{"formula": "Ti3CuAl2", "sg": "P2/m", "case": "-1% biaxial strain in the (001) plane", "xc": "EAM (force field)", "volume [Å³ per atom]": 16.2}
{"formula": "NbRh3", "sg": "Pm-3m", "xc": "DFT (PBEsol)", "volume [Å³ per atom]": 14.2, "observed": "volume = 14.34 Å³/atom (diffraction)"}